Calculated properties

Calculations on Ru$_{3}$NiGeSi$_{3}$ in Pm with PET-OMat-S (machine-learned potential) yield a V/N of 13.7 Å3/atom.
Calculations on AlIn$_{3}$As$_{4}$ in P$\bar{4}$3m with PBE yield a V/N of 27.9 Å3/atom.
In experiments on WCl6 (R-3), the volume is 25.50 Å³/atom (diffraction). With rev-vdW-DF2, we obtain for tungsten hexachloride in Im$\bar{3}$m a V/N of 34.2 Å3/atom.
Calculations on MgLaLuO$_{4}$ in I4mm (at 9 GPa) with r2SCAN yield a V/N of 11.9 Å3/atom.
Calculations on MgZn5O6 in R3 with SevenNet-0 (machine-learned potential) yield a V/N of 12.4 Å3/atom.
With PBEsol, we obtain for Re$_{3}$Pd$_{5}$ in Pmm2 a V/N of 14.4 Å3/atom.
In experiments on VO2 (P42/mnm) at ambient pressure, the volume is 9.77 Å³/atom (diffraction). With r2SCAN, we obtain for rutile vanadium dioxide (at 10 GPa) a V/N of 9.3 Å3/atom.
With PBE, we obtain for KLaZr$_{2}$O$_{6}$ in I$\bar{4}$2m (under biaxial strain of +0.8% in the (001) plane) a V/N of 14.3 Å3/atom.
Calculations on Ru3Pt in Pm-3m with PET-OMat-S (machine-learned potential) yield a V/N of 14.2 Å3/atom.
With PBEsol, we obtain for Ti$_{2}$TaVSi$_{4}$ in Pmmm (uniaxial strain ∥ [100]: +2.4%) a V/N of 14.2 Å3/atom.
Calculations on LaBiTi$_{2}$O$_{6}$ in P4/mmm (at 12 GPa) with PBEsol yield a V/N of 11.4 Å3/atom.
Calculations on Sn2SSe3 in P3m1 with PET-MAD-S 1.6+D3(BJ) (machine-learned potential) yield a V/N of 25.2 Å3/atom.